MgCdTe2 (space group P3m1, trigonal), (11-20) surface plane, 9.1 Å film
functional: LDA
E_vac − E_CBM: 3.87 eV

rutile titania
functional: HSE06
calculated lowest direct bandgap: 3.375 eV
experimental value: smallest direct gap 3.2 eV (rutile)

NbMoSe2Te2 (space group P-6m2, hexagonal), Va_Mo (q = 0) center, 24-atom cell
functional: rev-vdW-DF2
avg. 1NN radial relaxation around the defect (+ outward, − inward): -0.072 Å
greatest distance moved by any host atom: 0.083 Å

β-Sn (space group I41/amd), (100) surface, 14.8 Å film
functional: PBE
surface energy σ: 0.43 J/m2
experimental value: Sn (I41/amd): mean surface energy 0.69 J/m²

rh-indium(III) oxide
functional: HSE06
calculated band-gap energy: 2.77 eV
experimental value: band gap 3.0 eV (corundum type, approximate)

CdHg3S2Te2 (space group Cmm2)
functional: LDA
cell volume per atom: 29.0 A^3/atom

zinc-blende boron arsenide, (110) surface plane, 6.8 Å film
functional: PBE0@PBE
E_vac − E_CBM: 4.13 eV

RhAl2 (space group P4/mmm, tetragonal), Va_Rh (q = 0) center, 24-atom cell, Al-rich
functional: PBE
defect formation enthalpy ΔHf: 0.72 eV

L12 scandium trialuminide (space group Pm-3m, cubic), (111) surface plane, 9.4 Å film
functional: PBEsol
work function Φ: 4.34 eV

4H-elemental silver (space group P6_3/mmc, hexagonal), Va_Ag (q = 0) center (site 2 of 2), 36-atom cell
functional: PBEsol
avg. 1NN radial relaxation around the defect (+ outward, − inward): -0.027 Å
greatest distance moved by any host atom: 0.031 Å

FeCoPt2 (space group Pmmm, orthorhombic), (110) surface plane, 4.3 Å film
functional: BLYP
work function Φ: 4.66 eV

PbO-type iron(II) telluride, isolated sheet, 1 layer
functional: rev-vdW-DF2
work function Φ: 4.48 eV
experimental value: FeTe (P4/nmm): work function 4.43 eV (film, 10 layers, (001) face, UPS)

B2 YCu
functional: PBEsol
cell volume per atom: 19.7 A^3/atom

Cu2NCl (space group C2, monoclinic), (100) surface plane, 7.1 Å film
functional: PBEsol
work function Φ: 5.47 eV

HfTiGe2Te8 (space group Cm, monoclinic), Va_Ge (q = 0) center (next to 3 Te and 1 Ti), 36-atom cell
functional: LDA
calculated gap between the highest occupied and lowest unoccupied levels: 0.000 eV

GeSi5N8 (space group Pm, monoclinic), Va_N (q = 0) center (site 1 of 8), 28-atom cell, from the pure elements
functional: SevenNet-0 (machine-learned potential)
defect formation enthalpy ΔHf: 5.32 eV

copper vanadium selenide (space group P-43m, cubic), Pb_Cu center, 1 in 12
functional: PBEsol
substitution energy: 1.78 eV

CsKTl2O2 (space group P-1, triclinic)
functional: r²SCAN
cell volume per atom: 26.6 A^3/atom

Zr3Ti10Mo2N15 (space group P1), close pair
functional: r²SCAN
remark: doubtful: the reference from which the result counts may be unsound
pair interaction energy (negative = attractive): 0.088 eV

PtAsF (space group P3m1, trigonal), isolated sheet, 1 layer
functional: rev-vdW-DF2
remark: doubtful
E_vac − E_CBM: 4.29 eV

Ti2BC (space group P2_1/m, monoclinic), (100) surface plane, 13.1 Å film
functional: r²SCAN
calculated band-gap energy: 0.00 eV

MnP-type palladium monosilicide, (010) surface plane, 10.4 Å film
functional: PBE
work function Φ: 4.63 eV

MgZnTe2 (space group R3m, rhombohedral)
functional: CHGNet 0.3.0+D3(BJ) (machine-learned potential)
cell volume per atom: 30.5 A^3/atom

CaGaGeH (space group P3m1, trigonal), (11-20) surface plane, 10.4 Å film
functional: LDA
remark: doubtful: it includes the strain energy of another functional's geometry
surface energy σ: 1.05 J/m2

Mg4CdO5 (space group Immm, orthorhombic), (010) surface plane, 6.5 Å film
functional: PBE+D3
ionization energy: 4.79 eV

Sc2CO (space group R-3m, rhombohedral), (10-10) surface plane, 5.6 Å film
functional: LDA
work function Φ: 3.92 eV

CdZnTe2, (110) slab, about 9 Å thick
functional: HSE06@PBE
calculated band-gap energy: 2.38 eV

aluminium sulfide (space group R-3c, rhombohedral), (0001) surface plane, 8.2 Å film
functional: r²SCAN
ionization energy: 7.37 eV

indium(III) arsenide, In_i (q = 0) center, 32-atom cell
functional: PBEsol
greatest distance moved by any host atom: 0.148 Å

Ta2W2Mo (space group Cm, monoclinic)
functional: PET-OMat-S (machine-learned potential)
remark: without LO-TO splitting
maximum zone-center phonon frequency (no LO-TO splitting): 213 cm^-1

pyrite-type palladium diselenide, (010) surface plane, 9.4 Å film
functional: PBEsol
DOS within ~0.2 eV of EF: 0.411 states/eV per atom

ZrGeTe4 (space group Cmc21), neutral Zr vacancy, 36-atom cell, from the pure elements
functional: PW91
remark: doubtful: it includes the strain energy of another functional's geometry
defect formation enthalpy ΔHf: 4.59 eV